rock-salt YS (Fm-3m); r²SCAN; average volume per atom: 21.1 A^3/atom [experimental value: volume = 20.65 Å³/atom (diffraction)]
Ta2CSe2 (C2/m); HSE06+D3(BJ); average volume per atom: 16.2 A^3/atom
LiRhSe2 (P-3m1); N12; average volume per atom: 17.5 A^3/atom
Ba3LaS4 (P2/c); PBEsol; average volume per atom: 29.4 A^3/atom
Ti3NbAl8 (Cm); r²SCAN; average volume per atom: 15.8 A^3/atom
ordered TiPtS3Te0.5Se0.5 (P1); r2SCAN+D3(BJ)-ATM; average volume per atom: 20.5 A^3/atom
LaIr2GeSi (I4mm); PET-OMAD-S (machine-learned potential); average volume per atom: 17.7 A^3/atom
Mg2Hg2PbGe3As8 (C2); GAM; average volume per atom: 28.4 A^3/atom
ordered W1.5Mo1.5Al (Pmm2); r2SCAN+SOC; average volume per atom: 15.2 A^3/atom
ordered Ga0.2Al0.8P0.8As0.2 (Imm2); SevenNet-0 (machine-learned potential); average volume per atom: 21.3 A^3/atom
WPt5 (Cmmm); PBEsol; average volume per atom: 15.1 A^3/atom
KNaPH (P3m1); HSE06; average volume per atom: 23.3 A^3/atom
GaAl2PSb2 (Imm2); HSE06; average volume per atom: 26.0 A^3/atom
HfTaSi (P4/mbm); BEEF-vdW; average volume per atom: 17.3 A^3/atom
V3CoNi2Si3 (P3m1); r²SCAN; average volume per atom: 13.4 A^3/atom
ordered ZrI2Br0.75Cl0.25 (Cm); rev-vdW-DF2; average volume per atom: 35.4 A^3/atom
Rb2SrSe2O8 (R-3m); PBEsol; average volume per atom: 16.1 A^3/atom
Sr4SnS5 (I4/m); vdW-DF2; average volume per atom: 29.3 A^3/atom
SrCaSn2Te4 (P2/m); HSE06; average volume per atom: 34.0 A^3/atom
Cu2GeTe3 (Cm); HSE06; average volume per atom: 27.1 A^3/atom
ordered RhPSe0.5S0.5 (P21); PBEsol; average volume per atom: 15.5 A^3/atom
FeCo8 (C2/m); r²SCAN; average volume per atom: 10.9 A^3/atom
Ba2TbNbO6 (I4/m); PBEsol; average volume per atom: 14.9 A^3/atom [experimental value: volume = 15.19 Å³/atom (diffraction)]
ZrAg4 (C2/m); r2SCAN+D3(BJ); average volume per atom: 17.8 A^3/atom
In2AlP3 (Cmc21); r²SCAN; average volume per atom: 23.9 A^3/atom
InNbO4 (C2/c); r²SCAN; average volume per atom: 11.6 A^3/atom [experimental value: InNbO4 (P2/c): volume = 11.96 Å³/atom (diffraction)]
In6Bi2SbSe3 (C2/m); LDA; average volume per atom: 26.1 A^3/atom
Ba3Pd2Ag7 (R-3m); PET-MAD-S 1.6 (machine-learned potential); average volume per atom: 23.0 A^3/atom
Zn6Se5Te (P31m); Stillinger-Weber (force field); average volume per atom: 23.8 A^3/atom
ScPd2Sn (P63/mmc); PBEsol; average volume per atom: 18.1 A^3/atom [experimental value: ScPd2Sn (Fm-3m): volume = 17.19 Å³/atom (diffraction)]
Mg2GeO4 (P-3m1); PBEsol; average volume per atom: 11.0 A^3/atom [experimental value: Mg2GeO4 (Fd-3m): volume = 10.01 Å³/atom (diffraction)]
Li2TeI6 (R-3); r2SCAN+D3(BJ); average volume per atom: 35.0 A^3/atom